Simulation summary

Pd<sub>3</sub>Ag<sub>2</sub>Sn (#65) by PET-OMat-S (machine-learned potential) -> B<sub>0</sub> 121 GPa
Ge<sub>2</sub>SeTe (#6) by r²SCAN+rVV10 -> volume per atom 27 A^3/atom
LiZrCoSi (F-43m) by HSEsol -> B<sub>0</sub> 165 GPa
PbCd<sub>2</sub>SeTe<sub>2</sub> (#156), P = 2 GPa by r²SCAN -> electron band mass 0.66 mₑ
CaOsF6 (R-3m) by LDA -> spin polarization P close to the Fermi level -100 %, maximum atom-resolved spin moment 1.538 Bohr magnetons
NaZrPO<sub>5</sub> (#15) by r²SCAN (remark: doubtful) -> directionally averaged hole effective mass (harmonic mean) 0.863 mₑ
SiGe (#91) by HSE06 -> volume per atom 21 A^3/atom
CdMgSe2 (Pmmn) by rev-vdW-DF2 (remark: doubtful) -> photon energy at which the absorption coefficient reaches 10 μm⁻¹ 1.749 eV, imaginary part of the refractive index at 589 nm 0.599
TiNbW2C3 (Cm) by LDA -> near-Fermi-level density of states (DOS, window half-width ≈ 0.2 eV) 0.298 states/eV per atom
C6H4BBrO2 (C2/c) by HSE06+D3 -> shortest center-to-vertex distance in the H coordination polyhedron 1.081 Å, maximum first-shell H–neighbour separation r<sub>max</sub> 1.082 Å
Y6CuAuAl4 (I4/mmm), on the lattice of Sc6CuAuAl4 by TASK -> near-Fermi-level density of states (DOS, window half-width ≈ 0.4 eV) 0.427 states/eV per atom
tantalum monophosphide (#194) by PBEsol -> B<sub>0</sub> 159 GPa; vs lab value: TaP (I41md): bulk modulus = 225 GPa (synchrotron XRD in a diamond anvil cell)
Heusler Ni<sub>2</sub>MnSn (#225) by PBEsol -> magnetic moment per atom 1.0 μ_B/atom; vs lab value: saturation moment per atom = 1.02 μB
InC4S2F2 (P-1) by r²SCAN+rVV10 -> calculated bandgap 0.0 eV
rubidium dibromoiodate (#166) by SCAN -> calculated bandgap 2.3 eV
Hf<sub>2</sub>Ir<sub>3</sub>Ni<sub>3</sub> (#47), ε<sub>biax</sub> = -0.75% in the (010) plane by r²SCAN -> maximum first-shell Ir–neighbour separation r<sub>max</sub> 2.730 Å, relative change in the (010) interplanar spacing 0.722 %
Y<sub>4</sub>GeSe<sub>3</sub> (#13) by PBEsol -> volume per atom 23 A^3/atom
K<sub>7</sub>AgO<sub>4</sub> (#44) by LDA -> electron band mass 0.38 mₑ
YZn<sub>4</sub>Ga<sub>2</sub> (#65), P = 5 GPa by HSE06 -> calculated bandgap 0.0 eV
NbW<sub>2</sub>Mo<sub>4</sub> (#12), P = 4 GPa by PBEsol -> near-Fermi-level density of states (DOS, window half-width ≈ 0.2 eV) 0.488 states/eV per atom
VRh<sub>8</sub> (#139) by TASK -> near-Fermi-level density of states (DOS, window half-width ≈ 0.2 eV) 0.984 states/eV per atom
Hf4Pt2In5 (P2/m), -1.5% biaxial strain in the (001) plane by PET-OMAD-S (machine-learned potential) -> total energy per atom referenced to zero strain 2.027 meV/atom, mean biaxial stress (tension positive) -1.361 GPa
TiRu<sub>2</sub>Al<sub>5</sub> (#47) by HSE12s -> volume per atom 14 A^3/atom
MgZr<sub>3</sub>Ir<sub>2</sub>NiZn<sub>2</sub> (#38) by HSE06 -> near-Fermi-level density of states (DOS, window half-width ≈ 0.2 eV) 0.539 states/eV per atom
WFe<sub>3</sub> (#123) by BEEF-vdW -> near-Fermi-level density of states (DOS, window half-width ≈ 0.2 eV) 0.717 states/eV per atom, average Fermi velocity 3.158 10⁵ m/s, spin polarization P close to the Fermi level 19.78 %, maximum atom-resolved spin moment 2.594 Bohr magnetons
Au<sub>3</sub>Cu<sub>3</sub>Sn<sub>2</sub> (#47) by HSE06 -> volume per atom 17 A^3/atom
karrooite (magnesium dititanate) (#63), ε<sub>biax</sub> = -1.6% in the (010) plane by PBEsol -> directionally averaged hole effective mass (harmonic mean) 0.995 mₑ, total energy per atom referenced to zero strain 5.633 meV/atom, mean biaxial stress (tension positive) -4.783 GPa
Mg<sub>2</sub>RhAu<sub>3</sub>Zn<sub>10</sub> (#8) by PBEsol -> ΔE<sub>f</sub> -0.2 eV atom⁻¹
Hf<sub>4</sub>InBi (#65) by GAM -> near-Fermi-level density of states (DOS, window half-width ≈ 0.2 eV) 0.698 states/eV per atom
Ti<sub>3</sub>RuPt<sub>2</sub>Si<sub>3</sub> (#156) by PBEsol -> ΔE<sub>f</sub> -0.5 eV atom⁻¹
wolfram (#227), ε<sub>biax</sub> = +2.25% in the (001) plane by GFN1-xTB (tight binding) -> volume per atom 19 A^3/atom; vs lab value: unstrained W (Im-3m): volume = 15.85 Å³/atom (298 K, diffraction)
AlRh (#12) by SG4 -> calculated bandgap 0.0 eV